Computed values

Task: estimate the DFT-PBE result for a free-standing 2D crystal of PtSnSe2S2.
Answer: electron affinity 4.65 eV

Q: What does rev-vdW-DF2 give for a free-standing 2D crystal of SnMnCl6 (R3, rhombohedral) (1-layer)?
A: The electron affinity is 5.40 eV.

Q: What does DFT (LDA) give for a thin (001)-oriented layer of Al2Si2O7 (~9 Å thick, indexed on the ordered crystal's axes)?
A: The electron affinity is 2.53 eV.

Q: What does rVV10 give for a free-standing 2D crystal of GaTlSSe (remark: doubtful)?
A: The electron affinity is 5.06 eV.

Q: What does DFT (LDA) give for a (110) slab of ordered Ga0.5Al0.5N (P4/mmm, tetragonal) (18.6 Å thin film)?
A: The electron affinity is 4.08 eV.

Q: What does DFT-PBE give for a (0001) slab of ilmenite-type SnCdO3 (19.7 Å thin film)?
A: The electron affinity is 4.63 eV.

Q: What does HSE06@PBE give for a sheet of GaTe?
A: The electron affinity is 3.63 eV.

Q: What does DFT-PBE give for a (111) slab of antifluorite K2Se (Fm-3m, cubic) (17.2 Å thin film)?
A: The electron affinity is 1.19 eV.

Task: estimate the DFT-PBE result for a (001) slab of cubic ZrOS (8.6 Å thin film).
Answer: electron affinity 2.95 eV

Task: estimate the DFT-PBEsol result for the (100) surface of InGaAs2 (C2) (21.1 Å film).
Answer: electron affinity 4.44 eV

Task: estimate the DFT-PBEsol result for a (010) slab of ordered Ge0.25Si0.75 (Imm2, orthorhombic) (12.8-Å-thick slab passivated with hydrogen).
Answer: electron affinity 3.90 eV

Q: What does optB88-vdW give for a free-standing 2D crystal of BeCl2 (P-3m1, trigonal) (2 layers thick)?
A: The electron affinity is 1.93 eV.

Task: estimate the DFT-PBE result for a sheet of α-GeSe (Pnma) (1 layer).
Answer: electron affinity 3.35 eV
Experiment gives GeSe (Pnma) an electron affinity of 4.27 eV (ionisation energy less the band gap).

Task: estimate the HSE06@PBE result for a (100) slab of matlockite-type BaFI (P4/nmm, tetragonal) (9.2 Å thin film).
Answer: electron affinity 1.26 eV

Q: What does DFT-PBE give for a (110) slab of TaBiO4 (I4_1/amd, tetragonal) (5.3 Å thin film)?
A: The electron affinity is 4.36 eV.

Task: estimate the RPBE result for a (001) slab of anticotunnite Na2S (16.6 Å thin film).
Answer: electron affinity 1.83 eV